DFT results

compound; space group; experiment; theory; result
celestine (SrSO₄); Pnma, #62; a = 8.354, b = 5.346, c = 6.867 Å (single crystal, single-crystal X-ray diffraction, on the paper's own axes); DFT-LDA; "lattice constant a 8.204 Å; lattice constant b 5.233 Å; lattice constant c 6.747 Å"
tetragonal AgInS₂; -; a = 5.828, c = 11.19 Å (chalcopyrite, 298 K, low-temperature form); LAK; "lattice constant a 6.030 Å; lattice constant c 11.447 Å"
intermetallic Zr₂Co; I4/mcm, #140; a = 6.36, c = 5.514 Å (303 K, powder XRD); r2SCAN meta-GGA; "lattice constant a 6.317 Å; lattice constant c 5.598 Å"
monoclinic ZrO₂; P2₁/c, #14; a = 5.147, b = 5.205, c = 5.319 Å (powder XRD, on the paper's own axes); r2SCAN+D4; "lattice constant a 5.140 Å; lattice constant b 5.223 Å; lattice constant c 5.310 Å; cell angle β 99.31 degrees"
La₁₀OSe₁₄; I4₁/acd, #142; a = 15.888, c = 21.014 Å (153 K, diffraction); DFT (PBE); lattice constant a 16.005 Å
Ba2V2Te2O11; P21/m; -; HSE06 hybrid DFT; "lattice constant a 7.596 Å; lattice constant b 7.698 Å; lattice constant c 9.675 Å; cell angle β 94.09 degrees"
hexagonal Laves phase YOs₂; -; a = 5.307, c = 8.79 Å (hexagonal Laves C14, MgZn2-type, 300 K, powder XRD); optB86b-vdW; "lattice constant a 5.291 Å; lattice constant c 8.828 Å"
holmium boride HoB₂; P6/mmm, #191; a = 3.279, c = 3.811 Å (AlB2 type, X-ray powder diffraction); BLYP; "lattice constant a 3.304 Å; lattice constant c 3.891 Å"